Crystal  Symmetry  Case  Functional  Remark  Result  observed
Np₂Te₅  P4₂/nmc, No. 137  uniaxial [110] strain of +1%  r2SCAN  -  net moment 1.0 μB/atom  -
Ti₂CoAu  P4/mmm, No. 123  -  PBEsol  doubtful: it relaxed to a cell whose proportions differ from the given one's by over 8%  volume 14 Å³/atom  -
hexagonal WO3  P6/mmm  +2% biaxial strain in the (11-20) plane, other dimensions held  HSE06  doubtful  hole mass (harmonic mean over directions) 1.842 m_e  -
MgSn₅Se₆  C2/m, No. 12  -  LDA  doubtful: it includes the strain energy of another functional's geometry  energy of formation -0.5 eV/atom  -
BiAlF₆  R3̄, No. 148  -  r2SCAN  -  onset of strong absorption (10 per μm) 6.342 eV; reflectance at 589 nm 5.308 %; refractive index at 589 nm 1.599; extinction coefficient at 589 nm 0.000; refractive index at 193 nm 2.466  -
Pb3Hf2S7  I4/mmm  -  PBEsol  -  energy of formation -0.9 eV/atom  -
Sc₂S₂Te  Immm, No. 71  biaxially strained by +3% in the (001) plane  PBEsol  -  mean electron mass 0.51 m_e  -
La3Pd4Ga4  Immm  on the lattice of La3Pd4Si4  optB88-vdW  -  density of states within about 0.4 eV of the Fermi level 0.748 states/eV per atom  -
ZnInF₆  R3̄, No. 148  uniaxial [0001] strain of +2.4%, laterally clamped  LDA  -  density of states within about 0.2 eV of the Fermi level 1.368 states/eV per atom  -
Mg2ScPd9  R-3m  at 8 GPa  PET-OMat-S (machine-learned potential)  -  volume 16 Å³/atom  -
LiNbO3-type ZnGeO₃  -  biaxially strained by -2.4% in the (112̄0) plane  PBEsol  -  volume 9 Å³/atom  -
Sn₅STe₄  Imm2, No. 44  using the Ge₅STe₄ cell parameters  r2SCAN+rVV10  -  calculated band gap 0.0 eV  -
Y₃CoZn₂  P4/mmm, No. 123  at 1 GPa  WC  -  net moment 0.1 μB/atom  -
alpha-GeS  -  strained +5.4% in shear between [010] and [001]  r2SCAN  -  hole mass (harmonic mean over directions) 0.994 m_e; median energy of the optical transitions 4.404 eV  unstrained GeS (orthorhombic layered, Pnma): hole mass = 1.59 m_e (along b, 77 K, ARPES)
Hf₆InBi  Pm3̄, No. 200  -  r2SCAN+rVV10  -  density of states within about 0.2 eV of the Fermi level 1.105 states/eV per atom  -
ScHfNO₂  I2₁2₁2₁, No. 24  biaxially strained by +1% in the (001) plane  HSE06  -  calculated smallest direct gap 3.905 eV; hole mass (harmonic mean over directions) 0.893 m_e; energy relative to the unstrained cell 3.079 meV/atom; mean in-plane stress, positive in tension 4.281 GPa  -